First-principles data

InAlGe (P6₃/mmc) was studied in DFT-PBE (remark: doubtful: it relaxed to a cell whose proportions differ from the given one's by over 8%), where its calculated VBM–CBM gap equals 0.00 eV. Within PBE0@PBE, ZnInAlO₄ (Imma) (+3.38% shear strain between [100] and [001]) is found to have a calculated VBM–CBM gap of 4.49 eV. Within DFT-PBE, Mn₂AlO₄ (Imma) (+1.5% biaxial strain in the (001) plane) is found to have a calculated VBM–CBM gap of 0.00 eV. CuInSSe (I2₁2₁2₁) (-4.5% biaxial strain in the (001) plane) was studied in PBE+D3, where its calculated VBM–CBM gap equals 0.00 eV. As measured, unstrained CuInSSe (alloy, I-42d) has a band gap of 1.2 eV. cubic perovskite BaZrO₃ (+2% biaxial strain in the (110) plane) was studied in GW (G₀W₀@LDA), where its calculated VBM–CBM gap equals 4.58 eV. In the lab, unstrained BaZrO3 (Pm-3m) shows a band gap of 5.02 eV (powder, diffuse reflectance). Within r2SCAN+rVV10, Sn₄S₂Se₃Te₃ (P3m1) is found to have a calculated VBM–CBM gap of 0.00 eV. SnSi₂O₆ (C222) (on the lattice of GeSi2O6) was studied in HSE06@PBE, where its calculated VBM–CBM gap equals 5.29 eV. YScAl₂O₆ (P3̄m1) (+1.2% biaxial strain in the (10-10) plane) was studied in DFT-HSE06, where its calculated VBM–CBM gap equals 5.58 eV. Within PBE+D3(BJ), WMoSe₂Te₂ (P6̄m2) (+1.5% biaxial strain in the (0001) plane) is found to have a calculated VBM–CBM gap of 0.37 eV. Within DFT-r2SCAN, Nb₃Mo₃Al₂ (Pmm2) (-0.8% uniaxial strain along [100]) is found to have a calculated VBM–CBM gap of 0.00 eV. Ti₃MoS₈ (P6̄m2) was studied in vdW-DF-cx, where its calculated VBM–CBM gap equals 0.00 eV. Within GW (G₀W₀@PBE), anduoite (RuAs₂) (+1.5% uniaxial strain along [010], other dimensions held) (remark: doubtful: the k-points may have missed a band edge, or a crossing of bands) is found to have a calculated VBM–CBM gap of 0.79 eV. In experiments on unstrained RuAs2 (Pnnm), the band gap is 0.69 eV (powder, temperature-dependent resistivity).